Computed values

Within hybrid DFT (HSE06), a (100) slab of LuAgTe2 [P-421m] (6.9 Å slab) is found to have a calculated bandgap energy of 2.22 eV. A (001) slab of AgSnMnTe3 [P21/m] (9.3 Å slab) was studied in HISS, where its calculated bandgap energy equals 0.00 eV. A (110) slab of cadmium germanium nitride [I-42d] (5.2 Å slab) was studied in DFT-PBEsol, where its calculated bandgap energy equals 1.08 eV. Within DFT (LDA), a (11-20) slab of Be2Hf [P6/mmm] (5.7 Å slab) is found to have a calculated bandgap energy of 0.00 eV. Within hybrid DFT (HSE06), ordered Cd0.75Hg0.25S0.5Te0.5 [P3m1] is found to have a calculated bandgap energy of 0.51 eV. A 2D slab of indium(III) sulfide [Pbam] (2 ML) was studied in rVV10, where its calculated bandgap energy equals 1.35 eV. In the lab, bulk In2S3 (β, I41/amd) shows a band gap of 2.1 eV (indirect). Within hybrid DFT (HSE06), a (110) slab of CaYCu2Ga4 [Amm2] (5.3 Å slab) is found to have a calculated bandgap energy of 0.00 eV. Within hybrid DFT (HSE06), a (10-10) film of CdO (about 13 Å thick, with Te for the outermost O) is found to have a calculated bandgap energy of 0.00 eV. A (100) slab of CaHOF [Pmn21] (5.3 Å slab) was studied in r2SCAN+rVV10, where its calculated bandgap energy equals 4.26 eV. Within hybrid DFT (HSE06), aluminum niobate [P21212] is found to have a calculated bandgap energy of 3.87 eV. ordered Ta2.75Nb0.25Se12I [P2] was studied in GW (G0W0 from r2SCAN) (remark: doubtful: the cells may differ in a second way, such as a distortion that only some of them made, so their differences needn't come from the stated change), where its calculated bandgap energy equals 0.68 eV. Within hybrid DFT (HSE06), barium disilicide [P4332] is found to have a calculated bandgap energy of 0.38 eV. Measurements on BaSi2 (Pnma) find a band gap of 1.3 eV. A (010) slab of Ti4MoBi [C2/m] (3.4 Å slab) was studied in DFT-PBEsol, where its calculated bandgap energy equals 0.00 eV. LaSc2Ga2 [I4/mmm] was studied in DFT-PBEsol, where its calculated bandgap energy equals 0.00 eV. A (010) slab of CuP4 [P21/c] (7.3 Å slab) was studied in HISS, where its calculated bandgap energy equals 0.00 eV. Within hybrid DFT (HSE06), a (001) slab of Mn5Ga6 [Immm] (5.9 Å slab) is found to have a calculated bandgap energy of 0.00 eV. Within SCAN+rVV10, Al5NAs3Sb [Cm] is found to have a calculated bandgap energy of 0.00 eV. Within hybrid DFT (HSE06), a (100) slab of Cu8Se [I4/mmm] (7.8 Å slab) is found to have a calculated bandgap energy of 0.00 eV. The (100) surface of GeSi2 [I41/amd] (7.8 Å film, hydrogen-capped) was studied in HSE12s, where its calculated bandgap energy equals 1.85 eV. The (110) surface of Pt3Cu2 [P4/m] (17.2 Å film) was studied in BEEF-vdW, where its calculated bandgap energy equals 0.00 eV. Within HSEsol+SOC, MgCdZnTe3 [Imm2] is found to have a calculated bandgap energy of 1.74 eV. Rh3Ni2Pt2 [Cmcm] was studied in DFT-PBEsol, where its calculated bandgap energy equals 0.00 eV. Within DFT (LDA), a (100) slab of ordered In0.8Ga0.2As [I-4] (4.7 Å slab) is found to have a calculated bandgap energy of 0.00 eV. When In0.8Ga0.2As (alloy, zinc blende, F-43m) is measured, the band gap is 0.55 eV (film, 77 K, photoluminescence). Within HSE06+D3, WSTe [Pm] is found to have a calculated bandgap energy of 1.34 eV. Within hybrid DFT (HSE06), a (110) slab of SrH4N2 [I41/amd] (5.8 Å slab) is found to have a calculated bandgap energy of 3.50 eV. Within hybrid DFT (HSE06), FeNi5 [P4/mmm] is found to have a calculated bandgap energy of 0.00 eV. A (110) slab of ZrAg5 [C2/m] (11.0 Å slab) was studied in hybrid DFT (HSE06), where its calculated bandgap energy equals 0.00 eV. LiAgF2 [P4/mmm] was studied in DFT (r2SCAN), where its calculated bandgap energy equals 0.77 eV. Within mBEEF, Ca3InO [Pm-3m] is found to have a calculated bandgap energy of 0.00 eV. Within hybrid DFT (HSE06), the (010) surface of Al4GaP3As2 [Cm] (5.9 Å film) is found to have a calculated bandgap energy of 1.01 eV. Within DFT (LDA), a (001) slab of IrIn2O6 [P42/mnm] (9.8 Å slab) is found to have a calculated bandgap energy of 0.00 eV. Within HISS, a (0001) thin film of Zr3In (ca. 10 Å thick, outermost indium exchanged for aluminum) is found to have a calculated bandgap energy of 0.00 eV.